Simulation summary

With GFN1-xTB (tight binding), we obtain for zinc-blende GaP (F-43m) an average volume per atom of 22.5 Å^3/atom. Experimentally, GaP (F-43m) has a volume of 20.24 Å³/atom (diffraction). With PET-OMat-S (machine-learned potential), we obtain for ScAlIn2N4 (P2/m) (1 + 1 superlattice) an average volume per atom of 11.5 Å^3/atom.